Nb2Ba2O7 (space group Ima2, orthorhombic) was studied in GGA-PBEsol, where its ε_∞ equals 5.16, its frequency of the lowest Γ-point optical mode equals 44 cm-1, its highest Γ-point phonon frequency including LO–TO splitting equals 822 cm-1, its ionic dielectric constant ε_ion equals 36.6 and its mean polar phonon frequency equals 110 cm-1.
Within r²SCAN, Pt2Th (space group I4/mmm, tetragonal) is found to have a formation energy from the elements of -1.33 eV atom⁻¹.
Ga2PdY (space group Cmcm, orthorhombic) was studied in r²SCAN, where its net magnetization equals 0.00 μB per atom.
AgNaPo6 (space group Pm-3m, cubic) was studied in r²SCAN+rVV10, where its net magnetization equals 0.00 μB per atom.
Mg2InO5B ludwigite was studied in G0W0 with spin-orbit coupling, where its calculated band gap equals 6.16 eV.
AlBeRhLi (space group F-43m, cubic) was studied in GGA-PBEsol, where its ω_log equals 19.1 meV, its λ_L (clean limit) equals 32 nm, its coherence length ξ of the defect-free superconductor equals 599 nm, its superconducting gap variation over the Fermi surface equals 30 % and its λ⟨ω²⟩ equals 398 meV².
Within HSE, HgBO2 (space group C2, monoclinic) is found to have an ε_∞ of 3.10, a frequency of the lowest Γ-point optical mode of 50 cm-1 and a highest Γ-point phonon frequency including LO–TO splitting of 1500 cm-1.
W2Tb2C3 (space group C2/m, monoclinic) was studied in r²SCAN, where its formation energy from the elements equals -0.42 eV atom⁻¹.
Within r²SCAN, CaGe2 (space group I4_1/amd, tetragonal) is found to have an average volume per atom of 22.9 A^3/atom.
Within r²SCAN, Be2ScP2 (space group P-3m1, trigonal) is found to have a r2SCAN resistivity of a square wire of width 8 nm at room temperature of 25.1 μΩ-cm.
Within r²SCAN+rVV10, Lu2GeS4 (space group C2/m, monoclinic) is found to have an average volume per atom of 23.0 A^3/atom.
CuZn2GaS4 (space group I-42m) was studied in r²SCAN, where its mass per unit volume equals 4.27 g/cm^3, its ΔE vs. competing phases equals 3 meV atom⁻¹ and its E_coh equals 3.53 eV atom⁻¹.
Within r²SCAN+rVV10, HgBaSiTe4 (space group I-4, tetragonal) is found to have a formation energy from the elements of -0.71 eV atom⁻¹.
Fr2YAcS4 (space group R-3m) was studied in r²SCAN (remark: without LO-TO splitting), where its maximum zone-center phonon frequency (no LO-TO splitting) equals 275 cm-1.
PdMg7Ca (space group P312, trigonal) was studied in r²SCAN, where its mass per unit volume equals 2.64 g/cm^3, its ΔE vs. competing phases equals 131 meV atom⁻¹, its E_coh equals 2.12 eV atom⁻¹ and its D(E_F) equals 0.43 per eV per atom.
Sb2O3 (space group C2/m, monoclinic) was studied in r²SCAN+rVV10, where its average volume per atom equals 18.2 A^3/atom. When Sb2O3 (Fd-3m) is measured, the volume is 17.34 Å³/atom (diffraction).
ordered Ge0.5Si0.5As (space group P6_3/mmc, hexagonal) was studied in r²SCAN+rVV10, averaged at 300 K, where its avg. m_h* equals 0.25 m₀.
Within r²SCAN, ULi4O5 (space group I4/m, tetragonal) is found to have a mass per unit volume of 5.78 g/cm^3, a ΔE vs. competing phases of -21 meV atom⁻¹ and an E_coh of 5.31 eV atom⁻¹.
Within r²SCAN, Be4YLaC4 (space group P4/mmm, tetragonal) is found to have an average volume per atom of 10.1 A^3/atom.
GaTeF (space group Pnnm, orthorhombic) was studied in r²SCAN+rVV10, where its frequency of the lowest Γ-point optical mode equals 26 cm-1 and its highest Γ-point phonon frequency including LO–TO splitting equals 609 cm-1.
Within r²SCAN, K2SO3 (space group P-3m1, trigonal) is found to have an average volume per atom of 17.7 A^3/atom.
Ga2MgS4 (space group R-3m, rhombohedral) was studied in r²SCAN+rVV10, where its formation energy from the elements equals -1.08 eV atom⁻¹.
Li3MgPt2Ge2 (space group R3m) was studied in r²SCAN, where its mass per unit volume equals 8.46 g/cm^3, its ΔE vs. competing phases equals 0 meV atom⁻¹, its E_coh equals 3.85 eV atom⁻¹ and its D(E_F) equals 0.31 per eV per atom.
Within HSE, GaBiO3 (space group P4mm, tetragonal) is found to have a calculated minimum direct band gap of 3.81 eV.
VSbO4 (space group C2/c, monoclinic) was studied in r²SCAN, where its ε_∞ equals 5.45, its frequency of the lowest-lying optical mode equals -57 cm-1 and its highest Γ-point phonon frequency including LO–TO splitting equals 1004 cm-1.
Within HSE, Li2GeS3 (space group Cc, monoclinic) is found to have a calculated band gap of 3.62 eV.
Rb2NaInF6 (space group Fm-3m) was studied in HSE (remark: without LO-TO splitting), where its maximum zone-center phonon frequency (no LO-TO splitting) equals 507 cm-1.
MoTiHfB2 (space group Amm2, orthorhombic) was studied in PBEsol with the coupling to phonons, where its Sommerfeld coefficient equals 12.18 mJ/(mol K²).
Within r²SCAN, LaPbO2Cl (space group C2/m, monoclinic) is found to have an average volume per atom of 20.3 A^3/atom.
Within r²SCAN+rVV10, ZrSnS4 (space group P2/m) (remark: without LO-TO splitting) is found to have a maximum zone-center phonon frequency (no LO-TO splitting) of 336 cm-1.
AgCs2I5 (space group Pm, monoclinic) was studied in r²SCAN+rVV10, where its calculated Kane energy parameter of the lowest vertical band-to-band transition equals 0.00 eV.
La3SrSi4 (space group Amm2, orthorhombic) was studied in GGA-PBEsol, where its average volume per atom equals 25.2 A^3/atom.